rhombohedral CaReF6 in R-3 by HSE → volume 18.3 A^3/atom
cubic Ti3Ga in Pm-3n by AM05 → volume 15.7 A^3/atom [expt.: Ti3Ga (P63/mmc): volume = 16.54 Å³/atom (diffraction)]
tetragonal ScCo2NiC in P4/mmm by MS-PBEl → volume 11.1 A^3/atom
MgCu2GeSe4 in I-42m, -1.5% uniaxial strain along [001] by PET-OMat-S (machine-learned potential) → volume 23.2 A^3/atom
GaBNP in P3m1 by vdW-DF-cx → volume 11.8 A^3/atom
tetragonal Mo2RhNi in P4/mmm by PET-OMat-S (machine-learned potential) → volume 14.0 A^3/atom
cubic Ba2FeTaO6 (barium iron tantalate) in Fm-3m by MACE-MPA-0 (machine-learned potential) (remark: not the ground state) → volume 13.9 A^3/atom
Sr3Ti2SnO9 in P-3m1, -2.4% uniaxial strain along [11-20] by SevenNet-l3i5 (machine-learned potential) → volume 12.7 A^3/atom
tetragonal Ce4Mn4SiGe3 in I4mm, P = 20 GPa by HSE → volume 16.2 A^3/atom
trigonal ZrV5N6 in P-3m1 by GGA-PBEsol → volume 9.0 A^3/atom
tetragonal RbBe4As3 in P4/mmm by r²SCAN → volume 18.1 A^3/atom
trigonal Nb3Se2Te4 in P3m1, P = 2 GPa by rVV10 → volume 25.6 A^3/atom
monoclinic TaGa in P2_1/m by DFT-LDA → volume 15.7 A^3/atom
orthorhombic BaSrCdP2 in Cmc2_1 by GGA-PBEsol → volume 27.5 A^3/atom
tetragonal HfTiSi in I4/mmm by HSE → volume 17.1 A^3/atom
orthorhombic Al2B3As3Sb2 in Imm2, P = 4 GPa by DFT-LDA → volume 17.6 A^3/atom
ZrHf2S2Se4 in C2 by rVV10 → volume 25.0 A^3/atom
hexagonal Ag5Al in P-62m by PET-OMat-S (machine-learned potential) → volume 17.4 A^3/atom
CsLiHgSe2 in I-4m2 by HSE → volume 29.0 A^3/atom
MgTi2Au3 in P4/mmm by r²SCAN → volume 17.1 A^3/atom
tetragonal Ta2Ru in I4/mmm by revTPSS → volume 16.3 A^3/atom
tetragonal MoNi2Zn in P4/mmm by HSE → volume 12.2 A^3/atom
K2NiF4-type dicalcium silicate by HSE → volume 10.6 A^3/atom [expt.: Ca2SiO4 (P21/c): volume = 12.37 Å³/atom (diffraction)]
Bi2AsS in R-3m by optB88-vdW → volume 27.3 A^3/atom